First-principles data

Within r²SCAN, BeZn3SeTe3 (space group Pmm2) is found to have a lattice constant a of 4.153 angstrom, a b of 8.373 angstrom, a length of lattice vector c of 5.861 angstrom, a D_calc of 5.433 g/cm³, an average nearest-neighbor distance of 2.479 angstrom and a mean Te–neighbor distance (4 nearest neighbors) of 2.596 angstrom.
RbBrCl2 (space group R-3m) was studied in vdW-DF2, where its heat of formation equals -1.3 eV/atom. When RbBrCl2 (phase not stated) is measured, the formation enthalpy is -116.2 kcal/mol (298 K).
Within PET-OMat-S (machine-learned potential), Hg5S2Te3 (space group R3m) is found to have a heat of formation of -0.1 eV/atom.
Within r²SCAN, ScCdAg2 (space group P4mm) is found to have a basal-plane resistivity scaling figure of merit (ρ0λ) of 12.15 10⁻¹⁶ Ω m² and a c-axis resistivity scaling figure of merit (ρ0λ) of 11.14 10⁻¹⁶ Ω m².
Within PBEsol, V5Fe2Ru (space group Cmmm) is found to have a V/N of 12 Å³ per atom.
Within PET-MAD-S 1.6 (machine-learned potential), monoclinic WP2 (+3% [100] uniaxial strain) (remark: without LO-TO splitting) is found to have a highest-frequency Γ mode without LO–TO splitting of 403 cm⁻¹. Experiment gives unstrained WP2 (C2/m) a highest zone-centre phonon of 508 cm⁻¹ (single crystal, Raman scattering).
Hf4CO3 (space group P4/mmm) was studied in MACE-MPA-0 (machine-learned potential), where its compression modulus equals 230 GPa.
In2Ga3P2Bi3 (space group R3m) was studied in TM (remark: doubtful: it includes the strain energy of another functional's geometry), where its heat of formation equals 0.1 eV/atom.
HgIn2SnI4 (space group C2/m) was studied in PBEsol (remark: doubtful), where its mean high-frequency relative permittivity equals 10.96 and its n_avg (long-wavelength limit, mean over directions) equals 3.311.
Within r²SCAN, Cd5Mn3Se4Te4 (space group R3m) (keeping the Cd5Zn3Se4Te4 lattice) is found to have a net magnetic moment μ of 0.9 Bohr magnetons per atom.
Within r²SCAN, Pb3Sn2S4Se (space group R3m) ((0001) in-plane biaxial strain of +0.8%) is found to have a V/N of 27 Å³ per atom.
Al4BAs3Sb2 (space group R3m) was studied in PBEsol, where its C44 equals 29.45 GPa, its polycrystalline Poisson's ratio ν (Hill average) equals 0.294, its empirical Vickers hardness estimate equals 4.763 GPa, its longitudinal sound speed in the polycrystalline material equals 5.099 km s⁻¹, its S-wave velocity of the polycrystalline material equals 2.756 km s⁻¹ and its θD from the mean sound velocity equals 319.8 K.